Computed values

Compound & Symmetry & System & Theory & Remark & Result & experiment \\
\hline
Mg₃ZnO₄ & C2/m & - & vdW-DF-C09 & - & mean electron effective mass 0.30 electron masses & - \\
Cu₂CdSnO₄ & C2/m & -1% biaxial strain parallel to (001) & PBE+D3(BJ) & - & energy relative to the unstrained cell 1.801 meV/atom; mean in-plane stress, positive in tension -2.011 GPa & - \\
MoNbS₄ & P-6m2 & +1.2% biaxial strain parallel to (0001) & GFN1-xTB (tight binding) & without LO-TO splitting & highest zone-center phonon frequency 392 cm⁻¹ & - \\
NbMoN₂ & Cm & -2% biaxial strain parallel to (001) & PET-MAD-S 1.6 (machine-learned potential) & - & volume 10.2 Å³ per atom & - \\
Sb2Te3 & - & sheet & DFT-HSE06 & - & theoretical band gap 1.05 eV & - \\
CdI2-type HfSe₂ & - & uniaxial strain ∥ [11-20]: +1.6% & PET-MAD-S 1.6+D3(BJ) (machine-learned potential) & - & lowest optical phonon at the zone centre (negative if imaginary) 110.1 cm⁻¹ & - \\
Cs₂AuInBr₆ & Fm-3m & in the Rb₂AuInBr₆ lattice & DFT-PBE & - & theoretical band gap 0.00 eV & - \\
Na3As-type K3As & P63/mmc & - & DFT-PBE & - & bulk modulus 13 GPa & - \\
AgLi₂Sb & Fm-3m & - & DFT-PBEsol & without LO-TO splitting & highest zone-center phonon frequency 331 cm⁻¹ & - \\
Ge₄NH₄Cl & - & nanosheet & DFT-PBEsol & doubtful & electron affinity 3.29 eV & - \\
In₃Se₂S & - & nanosheet, +1% in-plane biaxial strain & HSE06@PBE & doubtful & ionization potential 6.50 eV & - \\
BAl3N4 & Cm & - & MACE-MPA-0 (machine-learned potential) & - & volume 9.5 Å³ per atom & - \\
SbBN2 & P-6m2 & - & rVV10 & - & density of states within about 0.2 eV of the Fermi level 0.423 states/eV per atom & - \\
Na₂Nb₃S₆ & R32 & - & PET-MAD-S 1.6 (machine-learned potential) & - & volume 19.7 Å³ per atom & - \\
Mo2SeTe3 & P-6m2 & - & rev-vdW-DF2 & - & lattice constant a 3.479 Å; density 7.443 g/cm³; mean distance to the nearest neighbour 2.669 Å & - \\
Sn₂SeTe & - & nanosheet, +3% in-plane biaxial strain & DFT-PBE & - & hole mass (harmonic mean over directions) 0.118 m_e; energy relative to the unstrained cell 17.52 meV/atom; mean in-plane stress, positive in tension 1.666 N/m & - \\
FePdCo₂ & I4/mmm & +1.2% biaxial strain parallel to (001) & DFT-r2SCAN & - & strain normal to the (001) plane -1.474 % & - \\
Li₂CrGeO₅ & Pmn2₁ & - & DFT-r2SCAN & - & net magnetic moment 0.22 μB per atom & - \\
HfWO₅ & Pmn2₁ & at p = 2.5 GPa & DFT-PBE & - & lattice constant a 3.843 Å; lattice constant b 3.924 Å; lattice constant c 13.28 Å; density 7.334 g/cm³; mean distance to the nearest neighbour 1.898 Å; shortest distance from Hf to its first shell of neighbours 1.975 Å & - \\
rutile ZnF₂ & - & uniaxial strain ∥ [001]: -3% & PBE+D3 & - & mean electron effective mass 0.44 electron masses & - \\
Ba₂MnB₆O₁₂ & R-3 & - & PBE+U & - & largest spin moment on one atom 4.660 μB & - \\
Ti2Ag & I4/mmm & +1.5% uniaxial strain along [110] & EAM (force field) & without LO-TO splitting & highest zone-center phonon frequency 242 cm⁻¹ & - \\
SnGe₃S₂Se₂ & - & nanosheet & MACE-MPA-0 (machine-learned potential) & - & formation energy -0.27 eV per atom & - \\
Pt₄GeSi₃ & Pm & uniaxial strain ∥ [010]: +1% & DFT-PBEsol & - & volume 15.3 Å³ per atom & - \\
ScN & P6₃mc & in the InN lattice & DFT-PBE & - & bulk modulus 83 GPa & ScN (Fm-3m): bulk modulus = 221 GPa (powder, synchrotron XRD in a diamond anvil cell to 53.9 GPa) \\
GeBi₂SeTe₃ & Imm2 & - & DFT-PBE & - & formation energy -0.11 eV per atom & - \\
rutile TiO2 & P42/mnm & -1.2% biaxial strain in the (001) plane & DFT-PBEsol & - & energy relative to the unstrained cell 3.883 meV/atom; mean in-plane stress, positive in tension -4.619 GPa & - \\
CsCl-type YIr & - & - & DFT-PBEsol & doubtful & density of states within about 0.2 eV of the Fermi level 0.245 states/eV per atom; mean Fermi velocity 2.318 10⁵ m/s & - \\
fcc Ru & - & - & DFT (LDA) & - & volume 13.2 Å³ per atom & Ru (P63/mmc): volume = 13.55 Å³/atom (diffraction) \\
CdAlInTe₄ & I-4 & - & PET-MAD-S 1.6 (machine-learned potential) & without LO-TO splitting & highest zone-center phonon frequency 317 cm⁻¹ & - \\
NiAs-type NiTe & P6₃/mmc & - & DFT-PBE & doubtful: it includes the strain energy of another functional's geometry & formation energy -0.18 eV per atom & formation enthalpy = -0.185 eV/atom (NiAs type, 298 K) \\
CaTi₃O₆ & P4/mmm & - & vdW-DF-cx & - & theoretical band gap 0.00 eV & - \\